First-principles data

We ran AM05 on WC-type NbN (space group P-6m2) and found that its volume per atom is 10.6 Å³ per atom. Experimentally, it has a volume of 10.44 Å³/atom (diffraction). We ran SCAN on cubic CsCdH₃ (space group No. 221) and found that its volume per atom is 15.7 Å³ per atom.